DFT results

When ordered Sn0.25Si0.75O2 (space group No. 10) is calculated with revPBE, the atomic volume is 9.3 Å³ per atom.
We ran MACE-MPA-0 (machine-learned potential) on Hg2O (space group No. 224) (at 0.5 GPa) and found that its atomic volume is 24.3 Å³ per atom.
We ran rev-vdW-DF2 on CdHf2 (space group No. 139) and found that its atomic volume is 21.8 Å³ per atom.
When t-ZrO2 is calculated with SevenNet-0 (machine-learned potential), the atomic volume is 11.8 Å³ per atom. Experimentally, it has a volume of 11.13 Å³/atom (diffraction).
We ran DFT (PBE) on Nd3MnAlS7 (space group P63) and found that its atomic volume is 22.2 Å³ per atom.
We ran DFT (r2SCAN) on ScInGa2Al2N6 (space group Cm) and found that its atomic volume is 12.2 Å³ per atom.
When Sc2InGaN4 (space group Pmm2) is calculated with PET-OMAD-S (machine-learned potential), the atomic volume is 11.1 Å³ per atom.
We ran DFT (r2SCAN) on ordered AlAs0.25Sb0.75 (space group No. 65) (at 2 GPa) and found that its atomic volume is 20.3 Å³ per atom.
We ran PET-MAD-S 1.6 (machine-learned potential) on ordered In0.5Ga0.25Al0.25Sb (space group No. 156) (-2.4% biaxial strain in the (0001) plane) and found that its atomic volume is 30.9 Å³ per atom.
We ran MACE-MPA-0 (machine-learned potential) on MnBaSb2 (space group No. 139) (+1% biaxial strain in the (001) plane) and found that its atomic volume is 31.1 Å³ per atom. In experiments on unstrained MnBaSb2 (I4/mmm), the volume is 31.22 Å³/atom (diffraction).
When Pd5Pt (space group No. 47) is calculated with PET-OMat-S (machine-learned potential), the atomic volume is 15.3 Å³ per atom.
When MoCrN2 (space group No. 58) is calculated with DFT-LDA (remark: doubtful: the cells may differ in a second way, such as a distortion that only some of them made, so their differences needn't come from the stated change), the atomic volume is 8.8 Å³ per atom.
We ran DFT (PBEsol) on Pd (space group Fm-3m) and found that its atomic volume is 14.5 Å³ per atom. As measured, it has a volume of 14.71 Å³/atom (diffraction).
When SnTiCa2O6 (space group No. 25) is calculated with DFT (PBEsol), the atomic volume is 12.8 Å³ per atom.
We ran PBE+D3(BJ) on InTe (space group No. 194) (+0.8% uniaxial strain along [11-20]) and found that its atomic volume is 35.6 Å³ per atom. Measurements on unstrained InTe (Fm-3m) find a volume of 29.22 Å³/atom (diffraction).
We ran DFT (PBEsol) on alpha-LiFeO2-type InLiO2 (-1% uniaxial strain along [001]) and found that its atomic volume is 10.8 Å³ per atom.
When ordered Sn0.5Ge0.5 (space group No. 156) is calculated with DFT (PBEsol), the atomic volume is 22.7 Å³ per atom.
We ran PBE+rVV10L on Nb and found that its atomic volume is 18.2 Å³ per atom. Experiment gives Nb (Im-3m) a volume of 18.56 Å³/atom (diffraction).
When Al2Pd (space group No. 225) is calculated with PET-OMAD-S (machine-learned potential), the atomic volume is 17.0 Å³ per atom.
We ran revPBE+D3(BJ) on LaAg2AlO4 (space group C2/m) (at 10 GPa) and found that its atomic volume is 13.6 Å³ per atom.
We ran DFT (PBE) on In3AuNi2 (space group No. 66) (at 2.5 GPa) and found that its atomic volume is 19.3 Å³ per atom.
We ran DFT-LDA on CdSnO2 (space group No. 99) (at 6 GPa) and found that its atomic volume is 14.0 Å³ per atom.
We ran RPBE on Ba2SrSn3O9 (space group P-3m1) and found that its atomic volume is 15.1 Å³ per atom.
We ran CHGNet 0.3.0 (machine-learned potential) on D03 NiFe3 (at 9 GPa) and found that its atomic volume is 10.7 Å³ per atom.
When FePd (space group R-3m) (-3% biaxial strain in the (0001) plane) is calculated with DFT (PBEsol), the atomic volume is 12.8 Å³ per atom.
When Sn2NiCuAg4 (space group No. 6) (+2.4% biaxial strain in the (100) plane) is calculated with DFT (PBE), the atomic volume is 17.9 Å³ per atom.
When AlGa2N3 (space group No. 156) (+3% biaxial strain in the (0001) plane) is calculated with MACE-MPA-0+D3(BJ) (machine-learned potential), the atomic volume is 11.6 Å³ per atom.
We ran DFT (PBEsol) on α-Ga (+2.4% biaxial strain in the (100) plane) and found that its atomic volume is 19.8 Å³ per atom. When unstrained Ga (Cmce) is measured, the volume is 19.59 Å³/atom (diffraction).
We ran DFT (PBE) on ordered CuGa0.5Al0.5Te2 (space group No. 82) (+1% biaxial strain in the (001) plane) and found that its atomic volume is 29.2 Å³ per atom.
When AlGaO3 (space group No. 161) (-1.6% biaxial strain in the (0001) plane) is calculated with DFT (PBE), the atomic volume is 9.2 Å³ per atom.
We ran DFT (PBE) on Al6AgTiMo (space group No. 3) (at 7.5 GPa) and found that its atomic volume is 15.3 Å³ per atom.
We ran DFT (PBE) on Al5GaAs6 (space group No. 25) (-3% biaxial strain in the (001) plane) and found that its atomic volume is 22.8 Å³ per atom.